DFT results

Crystal; Symmetry; Method; Volume [Å³ per atom]; measured
Br2 I2 Nb1; Cm; r2SCAN+rVV10; 33.0; -
Mn2 Nb1 O6; P4_2/mnm; DFT-r2SCAN; 10.3; -
H1 Sc1 Se1; P-6m2; DFT-r2SCAN; 13.9; -
Y2PtTe2; R-3m; r2SCAN+rVV10; 31.0; -
Cu3 Na1 O2; Ibam; DFT-r2SCAN; 12.7; -
Ag2 Ga6 Sr3 Zn4; I4/mmm; DFT-PBE; 21.4; -
NaNbO3; R-3c; DFT-r2SCAN; 13.0; NaNbO3 (Pbcm): volume = 11.89 Å³/atom (diffraction)
KCoO2; P4/nmm; r2SCAN+U+rVV10; 14.1; volume = 14.36 Å³/atom (diffraction)